DFT results

Formula & Space group & System & Theory & Remark & Calculated band-gap energy [eV] & experimental value \\
\hline
Pb2Sn2S3Te & P-1 & - & hybrid DFT (HSE06) & - & 0.33 & - \\
orthorhombic ordered HfTa$_{0.5}$Nb$_{0.5}$Ge & Immm, #71 & (1 0 0) surface plane, 5.7 Å film & DFT (r2SCAN) & - & 0.00 & - \\
tetragonal Sc$_5$PtAu$_4$ & P4/mmm, #123 & (1 0 1) surface plane, 9.9 Å film & hybrid DFT (HSE06) & - & 0.00 & - \\
tetragonal RhPdAs & P4/nmm, #129 & (1 0 0) surface plane, 3.9 Å film & DFT (r2SCAN) & - & 0.00 & - \\
triclinic Nb$_3$W$_2$Mo$_3$ & P$\bar{1}$, #2 & - & hybrid DFT (HSE06) & - & 0.00 & - \\
monoclinic Ta$_3$Mo$_8$ & C2/m, #12 & - & hybrid DFT (HSE06) & - & 0.00 & - \\
Ag3AuAl4S2Te6 & P1 & - & EV93 & - & 1.34 & - \\
cubic MgNi$_2$Sb & Fm$\bar{3}$m, #225 & (1 1 0) surface plane, 6.5 Å film & DFT (PBEsol) & - & 0.00 & - \\
trigonal ordered Cs$_{0.5}$K$_{0.5}$S$_{0.5}$Se$_{0.5}$ & P3m1, #156 & - & hybrid DFT (HSE06) & - & 2.19 & - \\
tetragonal Al$_2$SiS & I$\bar{4}$2d, #122 & (1 1 0) surface plane, 7.8 Å film & hybrid DFT (HSE06) & - & 1.30 & - \\
tetragonal Nb$_8$Rh & I4/mmm, #139 & - & hybrid DFT (HSE06) & - & 0.00 & - \\
Ca6HfS8 & Fm-3m & - & r2SCAN0 & - & 4.26 & - \\
hexagonal ordered Zr$_2$CTe$_{0.5}$Se$_{0.5}$ & P$\bar{6}$m2, #187 & (11$\bar{2}$0) surface plane, 3.5 Å film & DFT-LDA & - & 0.00 & - \\
orthorhombic Nb$_6$Mo$_5$Cu & Immm, #71 & - & hybrid DFT (HSE06) & - & 0.00 & - \\
tetragonal FrInO$_2$ & I$\bar{4}$2d, #122 & (1 1 0) surface plane, 15.7 Å film & hybrid DFT (HSE06) & - & 2.78 & - \\
tetragonal Ca$_2$AgInSe$_4$ & I$\bar{4}$2m, #121 & - & hybrid DFT (HSE06) & - & 2.32 & - \\
tetragonal Au$_2$Zn$_2$In & P4/mbm, #127 & (1 0 0) surface plane, 7.8 Å film & hybrid DFT (HSE06) & - & 0.00 & - \\
monoclinic Ti$_2$CoIn & C2/m, #12 & - & BEEF-vdW & - & 0.00 & - \\
tetragonal Hf$_5$C$_4$N & I4/m, #87 & - & DFT (r2SCAN) & - & 0.00 & - \\
tetragonal SrPd$_2$Sb$_2$ & P4/nmm, #129 & (1 0 0) surface plane, 13.9 Å film & DFT (PBEsol) & - & 0.00 & bulk SrPd2Sb2 (CaBe2Ge2 type, P4/nmm): band gap 0 eV (a metal, no gap) \\
tetragonal V$_8$N & P4$_2$/mnm, #136 & (1 0 0) surface plane, 17.2 Å film & hybrid DFT (HSE06) & - & 0.00 & - \\
monoclinic LuBiO$_4$ & P2/c, #13 & - & HISS & - & 2.83 & - \\
tetragonal NiPtAl$_4$ & P4/mmm, #123 & - & OFR2 & - & 0.00 & - \\
tetragonal Ni$_2$ZrGe$_2$ & I4/mmm, #139 & (1 0 0) surface plane, 7.6 Å film & HSE12s & - & 0.00 & - \\
tetragonal LaPd$_4$Sn$_6$ & I$\bar{4}$2m, #121 & - & HISS & - & 0.00 & - \\
Pb4SnTe5 & I4/mmm & - & hybrid DFT (HSE06) & - & 0.87 & Pb0.8Sn0.2Te (alloy, Fm-3m): band gap 0.21 eV (300 K, p-type, near-surface region, from extrapolation of capacitance curve, electrolyte capacitance-voltage) \\
Ni2Cu7 & P-31m & - & hybrid DFT (HSE06) & - & 0.00 & - \\
SbSe2 & C2/m & - & TM & - & 0.78 & - \\
WMoS2Se2 & C2/m & - & r2SCAN+D3(BJ) & - & 0.91 & WMoS2Se2 (alloy, P63/mmc): optical gap 1.74 eV (nanostructure, UV-Vis absorbance) \\
LaAgO & P4/nmm & (100) surface, 10.0 Å film & hybrid DFT (HSE06) & doubtful: the gap is so narrow that the bands may be crossed or inverted & 0.14 & - \\
monoclinic RbHgBr$_3$ & C2/m, #12 & (1 1 0) surface plane, 8.3 Å film & HSE12s & - & 3.87 & - \\
Ti3MoCo2Si3 & Amm2 & (010) surface, 21.5 Å film & hybrid DFT (HSE06) & - & 0.00 & - \\